DFT results

[rSCAN] AlAg (No. 164): electronic density of states near the Fermi level (within about 0.2 eV) = 0.269 states/eV per atom
[GW (G0W0 from PBE)] sylvite (potassium chloride), at 4 GPa: computed min. direct gap = 8.542 eV [expt.: KCl (Fm-3m) at ambient pressure: band gap = 8.69 eV (ambient conditions)]
[EAM (force field)] AgCuTi (P3m1): volume = 16.1 Å^3/atom
[LDA] thallium indium disulfide-III (remark: doubtful: it includes the strain energy of another functional's geometry): E_form = -0.61 eV atom⁻¹
[rigid-ion Morse (force field)] ZnMgO2 (No. 166), +1.6% uniaxial strain along [1-100], other dimensions held (remark: without LO-TO splitting): highest optical phonon frequency at Γ = 693 cm^-1
[B3PW91] Si2GeSn (P-4m2), -1.5% biaxial strain in the (001) plane, other dimensions held: computed min. direct gap = 1.437 eV
[GW (G0W0 from PBEsol)] LiC (Immm), at 8 GPa: computed VBM–CBM gap = 5.09 eV
[GFN1-xTB (tight binding)] boron nitride (No. 216), -4.5% biaxial strain in the (001) plane: computed min. direct gap = 9.984 eV [expt.: BN (hexagonal (h-BN), P63/mmc): smallest direct gap = 6.4 eV (film, 300 K, photocurrent spectroscopy)]
[PBEsol] ZrTiO4 (I41/amd) (remark: without LO-TO splitting): highest optical phonon frequency at Γ = 899 cm^-1 [expt.: ZrTiO4 (alloy, Pbcn): highest zone-centre phonon = 799 cm⁻¹ (Raman spectroscopy)]
[r2SCAN] AlB2-type tantalum diboride: ab-plane electron-phonon resistivity at 300 K = 11.68 μΩ-cm, c-axis electron-phonon resistivity at 300 K = 11.70 μΩ-cm, electron-phonon mass enhancement parameter λ = 1.114, electron MFP at 300 K = 5.585 nm [expt.: resistivity = 37 μΩ cm (hexagonal)]
[PBE+D3(BJ)] rocksalt barium telluride, +1.5% uniaxial strain along [110]: volume = 42.5 Å^3/atom [expt.: unstrained BaTe (Fm-3m): volume = 42.62 Å³/atom (diffraction)]
[TASK] cubic antiperovskite Ca3NSb: me* = 0.26 m0
[PBEsol] B3 zinc(II) oxide, +2.4% uniaxial strain along [110]: harmonic average of the effective mass of holes over crystal directions = 0.317 m0, isotropic shear modulus μ (Hill approximation) = 39.23 GPa, modulus of elasticity (Hill average) = 107.8 GPa, energy relative to the unstrained structure = 2.031 meV atom⁻¹, σ (uniaxial, tension positive) = 2.579 GPa [expt.: unstrained ZnO (P63mc): Young's modulus = 127 GPa; unstrained ZnO (hexagonal, P63mc): shear modulus = 45 GPa (293 K, polycrystal average from single-crystal data); unstrained ZnO (wurtzite, P63mc): hole mass = 0.59 m_e]
[GFN1-xTB (tight binding)] B2NP (No. 156): me* = 0.74 m0
[PET-OMAD-S (machine-learned potential)] HfTa3B8 (P6/mmm): bulk modulus B = 262 GPa
[vdW-DF-C09] VTi2CN2 (No. 139) (remark: doubtful: it includes the strain energy of another functional's geometry): E_form = -1.68 eV atom⁻¹
[HSE06] AlInSb2 (No. 115), -1.5% biaxial strain in the (001) plane: computed VBM–CBM gap = 1.34 eV
[MACE-MPA-0 (machine-learned potential)] InAlO3 (R3m), +1.2% biaxial strain in the (0001) plane: volume = 11.4 Å^3/atom
[r2SCAN] AlB2-type yttrium diboride, +2% uniaxial strain along [11-20], other dimensions held: electronic density of states near the Fermi level (within about 0.2 eV) = 0.283 states/eV per atom, average electron speed at the Fermi level = 6.499 10⁵ m/s, isotropically averaged Drude plasma energy = 5.104 eV, directionally averaged resistivity–mean free path product = 12.65 10⁻¹⁶ Ω m², energy relative to the unstrained structure = 5.406 meV atom⁻¹, σ (uniaxial, tension positive) = 6.916 GPa
[PBEsol] hexagonal close-packed magnesium metal: ρ_calc = 1.793 g/cm^3, mean nearest-neighbour (NN) spacing = 3.147 Å, length of lattice vector a = 3.193 Å, c-axis lattice parameter = 5.100 Å, average Mg-site bond length (12 nearest neighbors) = 3.170 Å [expt.: density = 1.738 g/cm³ (hcp, 293 K), a = 3.21 Å (hex)]
[PBEsol] Mo2TaNb (No. 65) (remark: doubtful): average electron speed at the Fermi level = 6.170 10⁵ m/s
[PBE0] In4P3Sb (P-43m): computed min. direct gap = 1.223 eV
[LDA] wurtzite ZnS (P63mc), +2.25% biaxial strain in the (0001) plane (remark: without LO-TO splitting): highest optical phonon frequency at Γ = 341 cm^-1 [expt.: unstrained ZnS (F-43m): highest zone-centre phonon = 278 cm⁻¹ (at 16 K, by Raman scattering)]
[PBEsol] B2 RuGa (Pm-3m): volume = 13.4 Å^3/atom [expt.: volume = 13.64 Å³/atom (diffraction)]